Calculated properties

Formula, Symmetry, Case, observed, Theory, Remark, Volume per atom [Å³ per atom]
NaNbSe₃, R3̄, -, -, PBEsol, -, 25
In4PAsSb2, R3m, at 0.5 GPa, -, LDA, -, 30
InTeI, P1̄, -, InTeI (P21/c): volume 38.96 Å³/atom (diffraction), optPBE-vdW, -, 42
In₆BAs₇, R3m, -, -, GFN1-xTB (tight binding), -, 26
MgCd₃Hg₂S₆, P3m1, [112̄0] axis strained uniaxially by +0.8%, -, r2SCAN, -, 25
Ti₄C₂GeCd, P6̄m2, -, -, SevenNet-l3i5 (machine-learned potential), -, 14
Dy2CuAu, Fm-3m, -, -, PBEsol+U, -, 21
Sc₃GaN₄, Cmmm, -, -, r2SCAN, -, 11
AgLiAl₂Se₄, I4̄, -, -, HSE06, -, 24
La₂Se₃, P2₁/m, -, -, PET-OMAD-S (machine-learned potential), -, 32
CsRbLi₄Bi₂, Pmm2, -, -, HSE06, -, 32
Nb₃Rh, P4/mmm, -, Nb3Rh (Pm-3n): volume 16.73 Å³/atom (diffraction), PBEsol, -, 16
CaSn2Te3, P-3m1, -, -, PBEsol, -, 32
GaAl₃P₂Sb₂, P4̄m2, [001] axis strained uniaxially by +2%, -, MS-B86bl, -, 25
YTlS₂, R3̄m, -, -, PET-OMAD-S (machine-learned potential), -, 25
Ga₄AlP₄Sb, Imm2, -3% (001) biaxial strain, -, HSE06, -, 21
In₃PAsSb, C222₁, -, -, PBEsol, -, 29
MoRu₂Ni, P6̄m2, at a pressure of 3 GPa, -, HSE06, -, 13
Sc2S, P4/nmm, +1.5% biaxial strain in the (100) plane, -, r2SCAN, -, 21
Ba₃SiO, Imma, at a pressure of 6 GPa, -, r2SCAN, -, 28
MgZnTe2, Pmc21, -, -, LDA, -, 30
Y₃ScPt₄, P4/mmm, -, -, r2SCAN+SOC, -, 20
SrNiMn2, R3m, -, -, HSE06, not the ground state, 24
GaAlPSb, P4̄m2, -, -, PBEsol, -, 24
211 MAX phase Ta₂AlC, -, +2.4% (101̄0) biaxial strain, -, r2SCAN, -, 15
NaLi2Sb, Fm-3m, -, -, r2SCAN, -, 20
Al₂InGaAsSb₃, Amm2, -, -, PBEsol, -, 29
PtZn₂Al, Pmmn, -, -, r2SCAN, -, 14
Ge₃Pb₃C₂, Pmm2, -, -, r2SCAN, -, 22
Sr2Mg4BiSb3, Amm2, -, -, HSE06, -, 30
SnSi2Ge3, P3m1, -, -, MS0, -, 24
TiZr3Mo2C3, P3m1, -, -, PBEsol, -, 14